formula; symmetry; case; theory; remark; result; experimental value
Hf2ZrTiN4; P4/mmm; B substituting for N (next to 4 Hf and 2 Zr), 1 in 16; HSE12s; -; density of states within about 0.4 eV of the Fermi level 0.314 states/eV per atom; -
ordered Sn0.5Ge0.5Se; -; V(Ge) (q = 0) defect (site 1 of 2) in a sheet, supercell size: 32 atoms; HISS; doubtful: the k-mesh, or the interpolation on it, may be too coarse; ionization potential 4.95 eV; -
SrNiSn2Ge; I4mm; neutral Ge vacancy, 25-atom cell; AM05; -; density of states within about 0.4 eV of the Fermi level 0.391 states/eV per atom; -
perovskite LuGaO3(100) surface; -; slab thickness = 5.5 Å; HISS; -; ionization potential 7.39 eV; -
SrOs2O6; P-31m; -; SevenNet-l3i5 (machine-learned potential); -; "elastic constant C44 26.17 GPa; Poisson's ratio (Hill average) 0.341; longitudinal speed of sound in a polycrystal 4.085 km/s; transverse speed of sound in a polycrystal 2.005 km/s; elastic Debye temperature 275.5 K"; -
ordered InP0.25As0.5Sb0.25; No. 121; Sn(In) defect, 1-in-16 replacement; r2SCAN meta-GGA; -; substitution energy 1.11 eV; -
GaAl2As3; Pmn21; (100) surface, 10.0 Å film; GGA-PBEsol; -; electron affinity 4.54 eV; -
monoclinic germanium dioxide(001) surface; -; slab thickness = 7.0 Å; HSE06 hybrid DFT; -; surface energy 1.19 J/m2; -
NbV5Mo2; No. 139; Vac(Nb) (q = 0) defect, supercell size: 32 atoms; HSE12; -; density of states within about 0.4 eV of the Fermi level 0.858 states/eV per atom; -
In7P3As4; No. 146; Ge(As) defect (site 2 of 2), 1-in-8 replacement; DD-r²SCANH; doubtful; net spin moment of the cell 1 μB; -
Y4CuSn8; No. 25; Hf(Y) defect (site 3 of 4), 1-in-8 replacement; r²SCAN+D3(BJ); doubtful: it includes the strain energy of another functional's geometry; substitution energy 1.41 eV; -
Ca2PdH4; No. 139; -; GGA-PBEsol; -; "hole mass (harmonic mean over directions) 0.891 m_e; shear modulus (Hill average) 33.12 GPa; Young's modulus (Hill average) 82.24 GPa; elastic constant C11 105.0 GPa; elastic constant C12 22.24 GPa"; -
Ca2HfIr3(10-10) surface; No. 194; slab thickness = 9.8 Å; GGA-PBEsol; -; work function 3.25 eV; -
Rb2PbTe2; No. 72; In(Pb) defect, 1-in-6 replacement; HLE16; -; "net spin moment of the cell 1.002 μB; largest spin moment on one atom 0.240 μB"; -
Fr2CuF6; No. 225; F(i) (q = 0) defect, supercell size: 36 atoms; r²SCAN+rVV10; -; "spin polarisation near the Fermi level 98.96 %; net spin moment of the cell 3 μB; largest spin moment on one atom 0.583 μB"; -
Y4InSe3(100) surface; No. 139; slab thickness = 14.5 Å; r2SCAN meta-GGA; -; "mean distance to the nearest neighbour 2.882 Å; distance between the film's outermost nuclei 12.35 Å; shortest distance between two atoms 2.789 Å"; -
Hf6ZrCN6; No. 160; V(N) (q = 0) defect (site 6 of 6), 42-atom host supercell, chemical potentials taken from the elemental phases; HSE06 hybrid DFT; doubtful: it includes the strain energy of another functional's geometry; formation energy 3.23 eV; -
LaAt3; Cmcm; -; DFT-LDA; -; formation energy -1.55 eV/atom; -
Ga3NAsSb; Imm2; -; r²SCAN+SOC; -; formation energy -0.06 eV/atom; -
ScTi4Rh5(101) surface; No. 123; slab thickness = 11.7 Å; DFT-LDA; -; calculated band gap 0.00 eV; -
Nb3IrPt2(101) surface; No. 123; slab thickness = 8.2 Å; r2SCAN meta-GGA; -; "mean distance to the nearest neighbour 2.730 Å; distance between the film's outermost nuclei 7.121 Å; shortest distance between two atoms 2.643 Å"; -
Sc2Bi2Sb2Te9; No. 8; two-dimensional crystal, 2 layers thick; r²SCAN+D3(BJ); -; electron affinity 4.19 eV; -
ordered ZrTa0.5Nb1.5N; No. 74; -; r2SCAN meta-GGA; -; mean distance from Ta to its nearest neighbour 2.101 Å; -
Cs2TcF6; No. 164; F(i) (q = 0) defect, 27-atom host supercell, chemical potentials taken from the elemental phases; DFT-LDA; doubtful: it includes the strain energy of another functional's geometry; formation energy -2.51 eV; -
AuCu5Sn6; No. 148; -; HSE06 hybrid DFT; -; density of states within about 0.4 eV of the Fermi level 0.288 states/eV per atom; -
Ba3MnGe2O8; No. 164; V(O) (q = 0) defect (2-fold site), supercell size: 28 atoms; r2SCAN meta-GGA; -; "calculated widest gap near the Fermi level 2.382 eV; calculated gap between filled and empty levels 2.382 eV"; -
L12 titanium trialuminide; -; -; r2SCAN meta-GGA; -; "lattice constant a 3.954 Å; density 3.461 g/cm³; mean distance to the nearest neighbour 2.796 Å; shortest distance between two atoms 2.796 Å"; "a = 3.972 Å (metastable L1_2, AuCu3 type, made by splat cooling); TiAl3 (I4/mmm): density = 3.4 g/cm³"
Cu8GaAl2(100) surface; No. 2; slab thickness = 10.6 Å; r2SCAN meta-GGA; -; density of states within about 0.2 eV of the Fermi level 0.322 states/eV per atom; -
VSn3S6Se2; P2/m; Pb substituting for Sn (site 2 of 3), 1 in 6; rVV10; -; "density of states within about 0.4 eV of the Fermi level 0.412 states/eV per atom; spin polarisation near the Fermi level 31.46 %; net spin moment of the cell 1.136 μB; largest spin moment on one atom 0.648 μB"; -
Mo2GaC MAX phase; P63/mmc; (10-10) surface, 13.1 Å film; HSE06 hybrid DFT; -; calculated band gap 0.00 eV; bulk Mo2GaC (P63/mmc): band gap = 0 eV (a metal, no gap)
SnGeO3; No. 63; -; rev-vdW-DF2; -; calculated band gap 0.99 eV; -
ordered Sn0.5Ge0.5In2Te4; No. 12; two-dimensional crystal, 2 layers thick; HISS; -; calculated smallest direct gap 0.952 eV; -